compound, space group, case, theory, calculated band gap [eV], experiment
rock-salt SrS, Fm-3m, +1.2% uniaxial strain along [111], HSE06@PBE, 3.5, unstrained SrS (Fm-3m): band gap 4.1 eV